Zn₂SSe in P4̄m2 was studied in PBE, where its bulk modulus K equals 64 GPa.
coloradoite (HgTe) was studied in PBEsol, where its bulk modulus K equals 42 GPa. As measured, it has a bulk modulus of 42.3 GPa.
Within PBE, PbGe in F4̄3m is found to have a bulk modulus K of 36 GPa.
Within r²SCAN, KLaSn2O6 in Fm-3m is found to have a bulk modulus K of 173 GPa.
Within PET-MAD-S 1.6 (machine-learned potential), Ca₃PF₃ in Pm3̄m is found to have a bulk modulus K of 47 GPa.
Ti₃S₅Se in P3m1 was studied in PBE+D3(BJ), where its bulk modulus K equals 45 GPa.
Within r²SCAN, NaPb in P4/mmm is found to have a bulk modulus K of 28 GPa.
Pb₂SnTiO₆ in P4mm was studied in PBE, where its bulk modulus K equals 71 GPa.
Within PET-OMAD-S (machine-learned potential), ZrMoN₂ in P3̄m1 (P3̄m1 chemical order, 8% hetero-pairs) is found to have a bulk modulus K of 280 GPa.
CdHgBe2Se4 in P3m1 was studied in PET-OMat-S (machine-learned potential), where its bulk modulus K equals 53 GPa.
Ru2FeSn in Fm-3m was studied in r²SCAN, where its bulk modulus K equals 220 GPa.
ScGa2N3 in Imm2 was studied in PBEsol, where its bulk modulus K equals 170 GPa.
Cu2PbZrSe4 in Pm was studied in PET-OMat-S (machine-learned potential), where its bulk modulus K equals 60 GPa.
NbSi3C4 in P-4m2 was studied in PBEsol, where its bulk modulus K equals 210 GPa.
GdY3Ni4Sb4 in P-43m was studied in MACE-MPA-0 (machine-learned potential), where its bulk modulus K equals 97 GPa.
Within rVV10, GaN in P-6m2 is found to have a bulk modulus K of 84 GPa. Experimentally, GaN (hexagonal, P63mc) has a bulk modulus of 210 GPa (Voigt average of measured single-crystal stiffnesses).
Within SevenNet-l3i5 (machine-learned potential), BiRuTi₂O₆ in R3 is found to have a bulk modulus K of 151 GPa.
Within MACE-MPA-0 (machine-learned potential), PbGe3 in Cm is found to have a bulk modulus K of 49 GPa.
TiTaAl₂ in P4/mmm was studied in PET-OMAD-S (machine-learned potential), where its bulk modulus K equals 128 GPa.
Within PBE+D3(BJ), HfSSe in P2₁/m is found to have a bulk modulus K of 37 GPa.
IrCuAl₂ in P4/mmm was studied in PET-OMat-S (machine-learned potential), where its bulk modulus K equals 159 GPa.
AuTa in P4/mmm (on the lattice of AuCu) was studied in PBEsol, where its bulk modulus K equals 466 GPa.
Within LDA, SnGe3Se4 in Pm is found to have a bulk modulus K of 39 GPa.
CrTaO₄ in Cmmm was studied in MACE-MPA-0 (machine-learned potential), where its bulk modulus K equals 204 GPa. As measured, CrTaO4 (alloy, P42/mnm) has a bulk modulus of 181 GPa.
Within PET-OMAD-S (machine-learned potential), BaSrMoWO₈ in I4̄ is found to have a bulk modulus K of 64 GPa.
6H-SiC in P6₃mc was studied in Tersoff (force field), where its bulk modulus K equals 224 GPa. Experiment gives SiC (P63mc) a bulk modulus of 230.2 GPa (6H, pressure derivative fixed at 4, XRD).
BiSbTe₃ in P2₁/m was studied in PBE+D3(BJ), where its bulk modulus K equals 37 GPa.
rock salt MgS was studied in AM05, where its bulk modulus K equals 77 GPa. Measurements on it find a bulk modulus of 78.9 GPa (powder, high-pressure equation of state).
Within Stillinger-Weber (force field), CdZnSSe in P3m1 is found to have a bulk modulus K of 68 GPa.
Within MACE-MPA-0+D3(BJ) (machine-learned potential), CdZn2Ga2O6 in R3m is found to have a bulk modulus K of 146 GPa.
MgGeO₃ ilmenite was studied in PET-OMat-S (machine-learned potential), where its bulk modulus K equals 163 GPa. In the lab, MgGeO3 (R-3) shows a bulk modulus of 187 GPa (ilmenite).
GaAl2P3 in I-4m2 was studied in PBEsol, where its bulk modulus K equals 86 GPa.